Calculated properties

yttrium oxyselenide (Y2O2Se) (#164) by r2SCAN meta-GGA → mean atomic volume 17 Å^3/atom
strontium magnesium tetrafluoride (SrMgF4) (#15) by r2SCAN meta-GGA → mean atomic volume 14 Å^3/atom [measured: SrMgF4 (P21): volume 13.20 Å³/atom (150 K, diffraction)]
thallium antimony ditelluride (TlSbTe2) (#166) by r2SCAN meta-GGA → mean atomic volume 34 Å^3/atom [measured: volume 32.93 Å³/atom (diffraction)]
Al1 Pd2 Y1 (#194) by r2SCAN meta-GGA → mean atomic volume 19 Å^3/atom
B2 Cr5 P1 (#140) by r2SCAN meta-GGA → mean atomic volume 10 Å^3/atom
C1 Mo2 Pu1 Si2 (#123) by r2SCAN meta-GGA → mean atomic volume 16 Å^3/atom
strontium orthoplumbate (Sr2PbO4) (#55) by r2SCAN+rVV10 → mean atomic volume 16 Å^3/atom [measured: volume 15.47 Å³/atom (diffraction)]
ScCo4Ge6 (R-3m) by r2SCAN meta-GGA → mean atomic volume 14 Å^3/atom
Fe1 Pd5 (#65) by r2SCAN meta-GGA → mean atomic volume 15 Å^3/atom
Y3Ni6Al2 (Im-3m) by r2SCAN meta-GGA → mean atomic volume 16 Å^3/atom [measured: volume 16.10 Å³/atom (diffraction)]
rocksalt barium polonide by r2SCAN+rVV10 → mean atomic volume 46 Å^3/atom
Ho3 O6 Sc1 (#206) by r2SCAN+rVV10 → mean atomic volume 14 Å^3/atom
Cr2 Zr1 (#63) by r2SCAN meta-GGA → mean atomic volume 17 Å^3/atom [measured: Cr2 Zr1 (Fd-3m): volume 15.65 Å³/atom (diffraction)]
Mn3 N1 (#182) by r2SCAN meta-GGA → mean atomic volume 12 Å^3/atom
Li4 Mn2 O10 Si3 (#15) by r2SCAN+U → mean atomic volume 11 Å^3/atom
Nb3 Sn2 Ti3 (#155) by r2SCAN meta-GGA → mean atomic volume 18 Å^3/atom